| crystal | space group | system | method | result | expt. |
|---|---|---|---|---|---|
| tetragonal Al5FeHf | P4/mmm | - | PBEsol | N(E) within ~0.2 eV of E_F 0.391 states/eV per atom | - |
| monoclinic C4H3Cl2NS | P2_1/c | under 3 GPa pressure | PET-OMAD-S+D3(BJ) (machine-learned potential) | atomic volume 12 Å3/atom | C4H3Cl2NS (P21/c) at ambient pressure: volume 15.05 Å³/atom (293 K, diffraction) |
| monoclinic Al2S4Te | C2/m | [010], [100] shear strain component = +4.5% | r2SCAN+D3(BJ) | electron effective mass m* 0.44 m₀ | - |
| tetragonal LiNaTe2Zn | I-4m2 | - | PBEsol | wavenumber of the lowest-lying optical phonon at the Brillouin zone centre (negative if imaginary) 40.46 cm-1 | - |
| tetragonal Ga5IrNb | P4/mmm | under 15 GPa pressure | LAK | atomic volume 15 Å3/atom | - |
| LiSb3O8 | P21/c | - | MACE-MPA-0 (machine-learned potential) | ΔE_f -1.7 eV/atom | - |
| tetragonal BiCuIn2Se2 | I-4m2 | - | HSE06 | atomic volume 29 Å3/atom | - |
| tetragonal Gd2O3 | P-4m2 | - | SevenNet-l3i5 (machine-learned potential) | ΔE relative to C2/m 184.3 meV atom⁻¹ | - |